Calculated properties

formula, symmetry, system, experiment, theory, remark, result
3R-MoSe2, R3m, "sheet, 1 layer", -, optB88-vdW, -, hole effective mass (harmonic mean over directions) 0.670 m_0
ordered Sn0.25Si0.75, P21/m, "substitutional gallium impurity at the tin site, site fraction 1/8", -, r²SCAN, -, unit-cell parameter a 6.666 Å; lattice parameter b 3.901 Å; lattice parameter c 7.034 Å; avg. dopant–NN distance (4 neighbors) 2.475 Å; ΔV_atom/V_atom -1.556 %
CrMn3Te4 (10-10) surface, P-3m1, thickness t = 10.7 Å, -, PBEsol, not the ground state; doubtful, E_surf 0.60 J m-2
Hf3S5Se, R3, -, -, r²SCAN, -, me* 0.59 m_0
ordered Ga0.75Al0.25P0.75Sb0.25, Pmm2, -, -, PW91, -, E_form -0.38 eV per atom
Cr2ICl2Br3, -, sheet, -, RPBE+U, -, maximum atom-resolved spin moment 3.271 μ_B
ordered In0.5GaAl0.5AsN, Cm, -, -, LDA, doubtful: it includes the strain energy of another functional's geometry, E_form -0.31 eV per atom
PbSn3O4, Amm2, "nanosheet, 1-layer", -, HSE06@PBE, -, calculated energy gap 3.39 eV
tetragonal zirconium(IV) oxide (100) surface, -, thickness t = 7.1 Å, "ZrO2 (tetragonal, P42/nmc): mean surface energy 0.9 J/m² (nanostructure, surface enthalpy, nanocrystalline samples, area from XRD crystallite size, oxide melt solution calorimetry)", PET-OMat-S (machine-learned potential), -, E_surf 0.91 J m-2
Pt3Ni5Ge2Si2, P3m1, -, -, PBE, doubtful: it includes the strain energy of another functional's geometry, E_form -0.37 eV per atom
boron nitride (BN), F-43m, "(110)-oriented surface, thickness t = 5.1 Å", "BN (hexagonal (layered), P63/mmc): smallest direct gap 6.42 eV (film, 300 K, photocurrent excitation spectroscopy)", PBE0@PBE, -, calculated minimum direct band gap 5.644 eV
CoNiGeSi, P21, "(100) surface, 4.6 Å film", -, SevenNet-l3i5 (machine-learned potential), -, E_surf 1.02 J m-2
Hf2NbMoN4, P-6m2, "neutral antisite molybdenum on the hafnium sublattice, simulation box of 32 atoms", -, LDA, -, average DOS within approximately ±0.4 eV of the Fermi level 0.397 states/eV per atom
Ge5C, P-1, "neutral vacant carbon site, simulation box of 24 atoms", -, WC, -, average DOS within approximately ±0.4 eV of the Fermi level 0.190 states/eV per atom
15R-zinc monosulfide, -, -, ZnS (phase not stated): formation enthalpy -205.98 kJ/mol (298.15 K), PBE+D3, doubtful: it includes the strain energy of another functional's geometry, E_form -0.95 eV per atom
gallium mononitride (GaN), -, "slab cut parallel to the (001) plane, approx. thickness 8 Å, Al instead of the outermost Ga", -, RPBE, -, IP 4.78 eV
AlGa2As3, Cm, -, -, SevenNet-0+D3(BJ) (machine-learned potential), -, bulk elastic modulus 67 GPa
NiCu2Al, F-43m, -, -, PBEsol, -, elastic modulus C44 125.2 GPa; Poisson's ratio (Hill) 0.388
BaSrZrO4, Cmcm, -, -, r²SCAN, -, calculated energy gap 3.73 eV
HfZr2N3 (001) surface, Immm, thickness t = 9.7 Å, -, PBE, -, average DOS within approximately ±0.2 eV of the Fermi level 0.409 states/eV per atom
ceric oxide (CeO2), I41/amd, "(100)-oriented surface, thickness t = 4.2 Å", "bulk CeO2 (fluorite, Fm-3m): smallest direct gap 3.37 eV (powder, diffuse reflectance)", LDA, -, calculated minimum direct band gap 1.717 eV
WMoS2Te2, Cm, -, -, vdW-DF-C09, doubtful, me* 0.50 m_0
ordered Li2S0.5Se0.5 (11-20) surface, R-3m, thickness t = 10.4 Å, -, PBE, -, electron affinity χ 2.11 eV
ordered Cd0.4Hg0.4Zn0.2S, Imm2, -, -, PET-OMat-S (machine-learned potential), -, frequency of the lowest Γ-point optical mode (negative values denote imaginary frequencies) 24.41 cm^-1
LiCu2VS4, P-42m, -, -, PBEsol, -, mass per unit volume 3.095 g/cm³; mean NN distance 2.245 Å; unit-cell parameter a 5.321 Å; lattice parameter c 5.936 Å; average bond length from Cu to its 4 closest atoms 2.275 Å; average bond length from Li to its 4 closest atoms 2.456 Å
AlBN2 (11-20) surface, P3m1, thickness t = 7.1 Å, -, PBEsol, -, E_surf 1.18 J m-2
CuMnO2, P-1, "substitutional lithium impurity at the copper site, site fraction 1/8", -, PBEsol, -, substitutional energy -2.03 eV
Bi, -, "(0001) film, about 8 Å thick", -, PBEsol, -, unit-cell parameter a 4.526 Å; mean NN distance 3.066 Å; vertical distance between the top and bottom atoms 5.560 Å
hexagonal-diamond germanium (0001) surface, P63/mmc, "H-passivated thin film, t = 13.2 Å", -, PBEsol, -, IP 4.21 eV
AgGaAsBr (010) surface, Cc, thickness t = 12.5 Å, -, PBEsol, -, electron affinity χ 4.20 eV
Si5C7, P1, -, -, HSE06, -, calculated energy gap 1.78 eV
In2Al3Sb5, P1, "neutral In-on-Al antisite (site 1 of 3), 30-atom cell, from the pure elements", -, MACE-MPA-0 (machine-learned potential), -, E_form 0.06 eV